First-principles data

DFT-PBEsol gives monoclinic LaBrCl₂ (space group Pm, monoclinic) (uniaxially strained by -1.5% along [100]) a mean atomic volume of 27.0 Å^3/atom.
DFT-PBE gives PbAs2S4 (space group Pnma) (at 4 GPa) a mean atomic volume of 20.9 Å^3/atom. In the lab, PbAs2S4 (Pnma) at ambient pressure shows a volume of 23.16 Å³/atom (diffraction).
DFT-PBEsol predicts that rhombohedral ScAlO₃ (scandium aluminate) (space group R32, rhombohedral) has a mean atomic volume of 10.1 Å^3/atom. Experiment gives ScAlO3 (Pnma) a volume of 9.30 Å³/atom (293 K, diffraction).
PET-OMAD-S (machine-learned potential) predicts that NaCl-type sodium iodide has a mean atomic volume of 32.9 Å^3/atom. As measured, it has a volume of 33.90 Å³/atom (diffraction).
MACE-MPA-0 (machine-learned potential) predicts that monoclinic Ti₃W₉Al₄ (space group C2, monoclinic) (under biaxial strain of +1.6% in the (001) plane) has a mean atomic volume of 15.9 Å^3/atom.
PBE+D3(BJ) gives B2 cesium bromide (at a pressure of 4 GPa) a mean atomic volume of 33.4 Å^3/atom.
DFT-PBEsol gives monoclinic HfWO₅ (space group Pm, monoclinic) a mean atomic volume of 12.8 Å^3/atom.
DFT-PBE gives trigonal RuCoVSi₆ (space group P3m1, trigonal) a mean atomic volume of 14.4 Å^3/atom.
rev-vdW-DF2 predicts that rock-salt SnSe (space group Fm-3m) has a mean atomic volume of 27.3 Å^3/atom. Experiment gives it a volume of 27.27 Å³/atom (diffraction).
DFT-PBEsol gives rhombohedral Mo₂N (dimolybdenum nitride) (space group R3̄m, rhombohedral) (uniaxially strained by -0.75% along [0001]) a mean atomic volume of 11.7 Å^3/atom. Measurements on unstrained Mo2N (I41/amd) find a volume of 11.76 Å³/atom (diffraction).
DFT (r2SCAN) gives cubic lead titanium oxide (optimization started from an orthorhombic Pmmm cell) a mean atomic volume of 12.2 Å^3/atom. When PbTiO3 (P4mm) is measured, the volume is 12.62 Å³/atom (298 K, diffraction).
PET-OMat-S+D3(BJ) (machine-learned potential) gives alpha-hafnium nitride bromide (at a pressure of 8 GPa) a mean atomic volume of 18.2 Å^3/atom. Experimentally, HfNBr (Pmmn) at ambient pressure has a volume of 21.12 Å³/atom (diffraction).
GFN1-xTB (tight binding) gives rhombohedral ordered In₀.₇₅Al₀.₂₅P (space group R3m, rhombohedral) a mean atomic volume of 25.1 Å^3/atom.
rev-vdW-DF2 gives WSeTe (space group P3m1) a mean atomic volume of 23.1 Å^3/atom.
DFT-PBEsol gives rhombohedral Ti₂CN (space group R3̄m, rhombohedral) a mean atomic volume of 9.6 Å^3/atom.
PET-MAD-S 1.6 (machine-learned potential) gives rhombohedral AlBSb₂ (space group R3m, rhombohedral) (under biaxial strain of +2.25% in the (0001) plane) a mean atomic volume of 24.4 Å^3/atom.
MACE-MPA-0 (machine-learned potential) predicts that cubic TaHf₂ (space group Fd3̄m, cubic) has a mean atomic volume of 20.5 Å^3/atom.
EAM (force field) gives tetragonal Ag₃Au₅ (space group I4/mmm, tetragonal) (under biaxial strain of -1% in the (110) plane) a mean atomic volume of 16.7 Å^3/atom.
PET-OMat-S (machine-learned potential) predicts that tetragonal perovskite calcium manganate has a mean atomic volume of 10.8 Å^3/atom.
DFT-PBEsol predicts that diamond cubic silicon (space group Fd3̄m, cubic) has a mean atomic volume of 20.1 Å^3/atom. Experiment gives it a volume of 20.02 Å³/atom (diffraction).
PET-OMAD-S (machine-learned potential) gives trigonal ordered GaP₀.₅As₀.₅ (space group P3m1, trigonal) (under biaxial strain of -3% in the (0001) plane) a mean atomic volume of 20.4 Å^3/atom.
DFT-PBE gives Cs2PbSnI6 (space group P4/mmm) a mean atomic volume of 51.4 Å^3/atom.
DFT-PBE gives YSc2GaN4 (space group R3m) (R3m order with 30% unlike pairs) a mean atomic volume of 11.9 Å^3/atom.
PBE+U gives rutile-type vanadium(II) fluoride (under biaxial strain of +1% in the (001) plane) a mean atomic volume of 13.4 Å^3/atom. When unstrained VF2 (P42/mnm) is measured, the volume is 12.44 Å³/atom (diffraction).
SevenNet-l3i5 (machine-learned potential) predicts that HfZr3Se8 (space group P-43m) has a mean atomic volume of 24.3 Å^3/atom.
DFT (r2SCAN) gives cubic perovskite yttrium orthoaluminate a mean atomic volume of 10.0 Å^3/atom. Experimentally, YAlO3 (P63/mmc) has a volume of 12.34 Å³/atom (diffraction).
DFT-PBEsol predicts that Pd2Ni2GeSi3 (space group Pm) (-1% biaxial strain in the (001) plane) has a mean atomic volume of 13.4 Å^3/atom.
DFT (LDA) predicts that tetragonal CoNiC₂ (space group P4/mmm, tetragonal) has a mean atomic volume of 7.5 Å^3/atom.
optB88-vdW gives trigonal TiW₂MoS₈ (space group P3m1, trigonal) a mean atomic volume of 18.7 Å^3/atom.
PET-OMat-S (machine-learned potential) gives trigonal InGa₂N₃ (space group P3m1, trigonal) (under biaxial strain of +2% in the (0001) plane) a mean atomic volume of 13.6 Å^3/atom.
MACE-MPA-0+D3(BJ) (machine-learned potential) predicts that Mo4S7Se (space group P3m1) has a mean atomic volume of 18.0 Å^3/atom.
rigid-ion Morse (force field) predicts that quartz (silicon dioxide) (space group P3₂21, trigonal) has a mean atomic volume of 12.7 Å^3/atom. Measurements on it find a volume of 12.62 Å³/atom (diffraction).